DFT results

With DFT (PBE), we obtain for HfTaC2 in R-3m (uniaxial strain ∥ [1-100]: +2.4%, transverse dimensions constant) a calculated E_gap of 0.00 eV. Calculations on CuS in P42/mmc with MACE-MPA-0 (machine-learned potential) yield a V/N of 18.0 Å3/atom. When CuS (P63/mmc) is measured, the volume is 16.82 Å³/atom (55 K, diffraction). Calculations on lonsdaleite Ge with DFT (r2SCAN) (remark: without LO-TO splitting) yield a highest Γ-point phonon frequency of 300 cm⁻¹. Experiment gives it a highest zone-centre phonon of 299 cm⁻¹ (4-layer polytype, powder, Raman). With WC, we obtain for CoNi2Sn6 in I4/mmm a N(E) within ~0.2 eV of E_F of 0.404 states/eV per atom. With DFT-LDA, we obtain for Ba2ZrSnO6 in P4/mmm an E_f of -3.16 eV atom⁻¹. Calculations on cubic perovskite LaAlO3 (under uniaxial strain of -2% in the [110] direction) with SCAN yield a calculated E_gap of 3.77 eV. Experiment gives unstrained LaAlO3 (perovskite) a band gap of 5.6 eV (d-state bandgap). With hybrid DFT (HSE06), we obtain for PbSe in I4/mmm a calculated E_gap of 0.96 eV. When PbSe (cubic, Fm-3m) is measured, the band gap is 0.28 eV (298 K). Calculations on Ag7In5 in Imm2 (+2.4% uniaxial strain along [100]) with PET-OMat-S (machine-learned potential) yield a V/N of 20.6 Å3/atom. Calculations on YBiSc2In2N6 in C2 (P = 2 GPa) with DFT (PBE) yield a V/N of 13.4 Å3/atom. Calculations on rhombohedral Bi with revPBE+D3(BJ) (remark: doubtful: the k-mesh, or the interpolation on it, may be too coarse) yield a N(E) within ~0.2 eV of E_F of 0.058 states/eV per atom. With DFT (PBE), we obtain for Na3As-type K3Sb a calculated E_g^dir of 0.653 eV. As measured, it has a band gap of 1.1 eV (α). Calculations on La3ScGe3 in P-6m2 with LAK (remark: doubtful) yield a N(E) within ~0.2 eV of E_F of 0.197 states/eV per atom. Calculations on ScTaFe2 in Fm-3m with SevenNet-l3i5 (machine-learned potential) yield a V/N of 14.6 Å3/atom. Calculations on SiGeC14 in Imm2 ((001) plane strained biaxially by -1.5%) with PET-OMAD-S (machine-learned potential) yield a strain energy per atom of 7.584 meV/atom and an average in-plane normal stress (+ tensile, − compressive) of -11.84 GPa. With DFT (PBE), we obtain for Cs2Se3 in Cmc21 a V/N of 40.8 Å3/atom. In experiments on it, the volume is 37.86 Å³/atom (diffraction). Calculations on Cr2WMoN4 in P3m1 with DFT (PBE) yield a cell parameter a of 2.780 Å, a unit-cell edge length c of 21.89 Å, a mass per unit volume of 9.966 g/cm3, an average nearest-neighbor distance of 2.086 Å, a minimum first-shell coordination distance d_min of N of 2.039 Å and a longest N–neighbour distance in the first coordination sphere of 2.206 Å.